* B6Co2NiY2 [Cmmm]: r2SCAN Wulff shape elongation 1.01, flatness of the crystal's equilibrium form 1.082, percentage area of the main crystallographic form in the equilibrium habit 52 %, average surface energy of the equilibrium crystal shape 2.22 J/m², 5 nm particle formation energy -0.373 eV atom⁻¹, equilibrium crystal shape (ECS) sphericity Ψ 0.93
* KPd5Sb3 [Cmcm], neutral vacancy on the Sb sublattice (V_Sb), Sb-rich chemical potentials: r2SCAN energy of formation 2.27 eV
* CuTiZr (103) [I4mm]: r2SCAN surface energy γ 1.90 J/m²
* Ho4Tl5 [P63/mcm]: r2SCAN volumetric mass density 11.62 g/cm3, D(EF) 0.52 per eV per atom
* AsCuTe [Pnma]: r²SCAN+rVV10 volume per atom 24.3 Å^3/atom
* YAP (yttrium monoaluminate): a calculation of Ce³⁺'s light (PBEsol ΔSCF and a learned potential's force constants) bandwidth of each component of the Ce³⁺ emission doublet at 300 K 310 meV
* Ga2O6Sr3 (11-20) [R-3]: r2SCAN surface energy γ 1.03 J/m²
* Cd2OZr4 [C2/m]: r2SCAN net magnetization 0.00 μB/atom
* BN2Ti4 (101) [C2/m]: r2SCAN work function 3.80 eV
* Tc2Fe7 [P-3m1]: r2SCAN (remark: the magnetic order is undecided) maximum magnetic moment on an individual atom 2.72 Bohr magnetons, saturation magnetic polarisation Js 1.81 T, magnitude of the spin polarisation of the Fermi-level density of states 22 %, energy change from FM to the most stable non-FM ordering 1 meV per magnetic atom
* Zr6N5 [C2/m]: PBEsol shear modulus 128 GPa, Young's modulus 325 GPa
* Bi2O6Tl [P-31m]: r2SCAN bulk modulus 108 GPa